First-principles data

PBE gives NbCo2Al [P4/mmm] a single-crystal elastic constant C13 of 144.5 GPa, a single-crystal elastic constant C33 of 293.1 GPa, a single-crystal elastic constant C44 of 115.1 GPa, a ν (Hill average) of 0.295, a longitudinal sound velocity v_l (polycrystalline) of 6.413 km/s and an isotropic aggregate V_S of 3.455 km/s.
PET-OMat-S+D3(BJ) (machine-learned potential) predicts that GeCrTe3 [R-3] has a volume of 26.4 Å³/atom. Measurements on it find a volume of 27.36 Å³/atom (270 K, diffraction).
optB88-vdW gives Se-site Bi in HfTiSe2Te2 [P2/m] (1 out of 8) a substitution energy E_sub of 2.43 eV.
PBE predicts that the (11-20) face of NiFe [R-3m] (3.8-Å-thick slab) has a vacuum work function of 4.24 eV.
PBEsol gives Co3Al4 [Cm] a density of states N(E) averaged over approximately E_F ± 0.2 eV of 0.632 states/eV per atom.
PBE gives the (110) face of rock salt sodium bromide (6.4-Å-thick slab) an E_surf of 0.27 J m⁻². Measurements on NaBr (Fm-3m) find a surface energy of 0.178 J/m² ((001) face, extrapolated to 0 K, cleavage or contact angle).
PBEsol gives the (010) surface of LiSrSb [Pnma] (9.5 Å film) an IP of 3.05 eV.
r2SCAN gives Br-site Te in CuAgBr2 [P-4m2] (1 out of 16) a calculated largest gap near E_F of 0.847 eV and a calculated electronic gap between occupied and empty levels of 0.000 eV.
optB88-vdW predicts that a 2D sheet of BiNbC2 [R3m] (1 ML) (remark: doubtful) has an IP of 6.02 eV.
PET-OMat-S (machine-learned potential) predicts that In3Ga3P5Sb [Pm] has a volume of 25.0 Å³/atom.
MACE-MPA-0 (machine-learned potential) predicts that the (110) face of monoclinic Nb6C5 [C2/m] (4.5-Å-thick slab) has an E_surf of 2.39 J m⁻².
MACE-MPA-0 (machine-learned potential) predicts that the (110) surface of Ti2CN [P4/mmm] (4.3 Å film) has an E_surf of 2.09 J m⁻².
PBE predicts that neutral antisite La on the Gd sublattice in lanthanum gadolinium oxide (LaGdO3) [P3m1] ((0001)-oriented, in-plane biaxial strain of +1%, supercell size 30 atoms) has a total magnetic moment per cell of 35 Bohr magnetons and a largest local spin magnetic moment μ_spin of 6.774 Bohr magnetons.
LDA gives the (010) face of GaAl4P4As [Cm] (7.9-Å-thick slab) an IP of 5.77 eV.
RPBE gives Cs3RbO4 [C2] a formation enthalpy of -1.07 eV per atom.
r2SCAN+rVV10 gives MgCd2Zn3S3Se3 [P31m] a volume of 23.2 Å³/atom.
PBEsol predicts that BaZn2P2 [I4/mmm] has a volume of 20.4 Å³/atom. Experiment gives it a volume of 21.37 Å³/atom (diffraction).
LDA gives the (100) surface of InAl2P3 [Imm2] (4.0 Å film) an IP of 6.06 eV.
revPBE predicts that rutile CrO2 [P42/mnm] (remark: doubtful: the average over energy may be far from the value at the Fermi level itself, and can even change the other way) has a spin polarization near the Fermi level of 99.55 %.
PBEsol predicts that Ta-site Na in TaWMoN3 [P3m1] (1 out of 4) has an a of 2.877 Å, a cell length c of 8.553 Å, an average distance from the impurity site to the 6 nearest atoms of 2.288 Å and a relative change in volume per atom of -0.227 %.
PBEsol gives the (010) face of NbW2SiGe5 [Cm] (7.0-Å-thick slab) an E_surf of 2.01 J m⁻².
LDA predicts that Sn2Pb3Ge3Te2Se6 [Cm] has a directional harmonic mean hole mass ⟨1/m_h*⟩⁻¹ of 0.458 m_0.
RPBE predicts that SnHfSiO6 [P2] (remark: doubtful) has a directional harmonic mean hole mass ⟨1/m_h*⟩⁻¹ of 4.029 m_0.
WC predicts that Se substituting for Cl (6-fold site) in MgAg6Cl8 [I4/mmm] (1 in 16) has a calculated largest gap near E_F of 0.860 eV and a calculated electronic gap between occupied and empty levels of 0.000 eV.
PBEsol gives the (110) face of body-centered cubic niobium metal (9.2-Å-thick slab) a vacuum work function of 4.62 eV. Measurements on the (110) surface of Nb (Im-3m) find a work function of 4.63 eV ((110) face).
PBE+D3(BJ) gives the (100) face of Li3Mg2 [C2/m] (7.2-Å-thick slab) a density of states N(E) averaged over approximately E_F ± 0.2 eV of 0.584 states/eV per atom.
vdW-DF-cx predicts that Si-site Al (site 3 of 5) in Sn2Si5Ge7 [Cm] (1 out of 15) (remark: doubtful: it includes the strain energy of another functional's geometry) has a substitution energy E_sub of -0.30 eV.
PBE+D3(BJ) gives a neutral Se vacancy defect in a sheet of tin(IV) selenide (SnSe2) (cell size N_atoms = 36) (remark: doubtful) a total magnetic moment per cell of 0.397 Bohr magnetons and a largest local spin magnetic moment μ_spin of 0.028 Bohr magnetons.
LDA predicts that neutral antisite Au on the Mg sublattice (next to 3 Au and 9 Mg) in Mg5Au [R32] (cell size N_atoms = 24) has a density of states N(E) averaged over approximately E_F ± 0.4 eV of 0.351 states/eV per atom.
HSEsol predicts that the (110) face of CdPdO2 [Pmna] (5.3-Å-thick slab) has an electron affinity χ of 4.12 eV.
r2SCAN predicts that a 2D sheet of Sn2PtSSe5 [Cm] (1 ML) (remark: doubtful) has an IP of 6.34 eV.
vdW-DF-cx gives the (001) face of HfZrN2 [I41/amd] (4.5-Å-thick slab) a density of states N(E) averaged over approximately E_F ± 0.2 eV of 0.464 states/eV per atom.